Calculated properties

PET-OMat-S (machine-learned potential) gives HfVCN in R3m a volume of 10.6 Å³/atom.
DFT (PBE) predicts that the scandium aluminum nitride Sc3Al2N5 in R-3m (+1.6% (0001) biaxial strain) has a strain normal to the (0001) plane of -0.581 %.
CHGNet 0.3.0 (machine-learned potential) predicts that β-Co has a shear modulus (Hill average) of 45.80 GPa, a Young's modulus (Hill average) of 122.0 GPa, an elastic constant C11 of 146.2 GPa, an elastic constant C12 of 108.3 GPa, an elastic constant C44 of 81.52 GPa and a Poisson's ratio (Hill average) of 0.332. Measurements on it find a Young's modulus of 199.7 GPa (β (fcc), 298 K), a C11 of 225 GPa (298 K), a C12 of 160 GPa (298 K), a C44 of 92 GPa (298 K) and a Poisson's ratio of 0.337 (β (fcc), 298 K). Measurements on Co (P63/mmc) find a shear modulus of 75 GPa.
TASK predicts that Ge5SiN8 in I-4 has a calculated smallest direct gap of 3.538 eV.
DFT (PBE) gives the indium gallium arsenide In2GaAs3 in Imm2 a density of 5.260 g/cm³, a mean distance to the nearest neighbour of 2.557 Å, a lattice constant a of 4.269 Å, a lattice constant b of 12.81 Å, a lattice constant c of 6.050 Å and a mean distance from the As site to its 4 nearest neighbours of 2.619 Å.
DFT (PBE) gives the scandium gallium nitride Sc5GaN6 in C2/m a volume of 11.3 Å³/atom.
HSEsol predicts that GeTi2O6 in C222 has a calculated band gap of 5.28 eV.
PET-MAD-S 1.6 (machine-learned potential) gives SnHgSeTe in Pmm2 a lowest optical phonon at the zone centre (negative if imaginary) of 38.55 cm⁻¹.
HSE06@PBE gives Mg2HgS2Se in Cm (using the Cd2HgS2Se cell parameters) a calculated band gap of 2.44 eV.
MACE-MPA-0 (machine-learned potential) predicts that hcp Al in P63/mmc (remark: without LO-TO splitting) has a highest zone-center phonon frequency of 234 cm-1.
MACE-MPA-0 (machine-learned potential) gives BaSrTa2O6 in Amm2 (remark: without LO-TO splitting) a highest zone-center phonon frequency of 507 cm-1.
MACE-MPA-0 (machine-learned potential) gives the potassium aluminum niobium oxide KAlNb2O6 in P4/mmm a lowest optical phonon at the zone centre (negative if imaginary) of -179.9 cm⁻¹.